Computed values

1. BaF4Fe (Cmc2_1): PBE+U (remark: of the electrons alone, at long wavelengths) refractive index 1.58, birefringence 0.0423
2. thenardite (Na2SO4) (Fddd): HSEsol (remark: of the electrons alone, at long wavelengths) refractive index 1.47, birefringence 0.0150 [expt.: refractive index = 1.485 (at 589 nm), size of the birefringence = 0.015 (thenardite, single crystal, at 589 nm)]
3. perovskite KO3Ta: RPBE (remark: of the electrons alone, at long wavelengths) refractive index 2.33, birefringence 0.000 [expt.: refractive index = 2.24 (cubic, single crystal, at 623 nm)]
4. CsCl-type ClTl: r²SCANh (remark: of the electrons alone, at long wavelengths) refractive index 2.18, birefringence 0.000 [expt.: refractive index = 2.193 (single crystal)]
5. B2BaCuO5 (C2), using the r²SCAN-relaxed structure: HSE06 (remark: on the structure from r²SCAN, of the electrons alone, at long wavelengths) refractive index 1.71, birefringence 0.180
6. NdPO4 (P21/c): r2SCAN (remark: of the electrons alone, at long wavelengths) refractive index 1.82, birefringence 0.0696 [expt.: refractive index = 1.793 (monazite, at 589 nm, least principal value, natural mineral)]
7. RTA (AsO5RbTi): HSE06+D3 (remark: of the electrons alone, at long wavelengths) refractive index 1.82, birefringence 0.0895 [expt.: refractive index = 1.8041 (single crystal, at 1064 nm, least principal value, 293 K), size of the birefringence = 0.0782 (at 1064 nm)]